With SevenNet-0 (machine-learned potential), we obtain for La2NiTi3O10 (I-4m2) (+3% biaxial strain in the (110) plane) a V/N of 12.9 Å3/atom.

Calculations on Co3Pd (R-3m) with PET-OMat-S (machine-learned potential) yield a softest optical mode frequency at q = 0 (negative if unstable) of 80.44 cm^-1.

With DFT (PBE), we obtain for tetragonal PtBi4 (P4/nbm, No. 125) a theoretical VBM–CBM gap of 0.00 eV.

Calculations on cubic Fe3NiN (Pm-3m, No. 221) (P = 1.5 GPa) with DFT (PBEsol) yield a net magnetization of 1.48 μB/atom. Experimentally, Fe3NiN (Pm-3m) at ambient pressure has a saturation moment per atom of 1.43 μB (powder).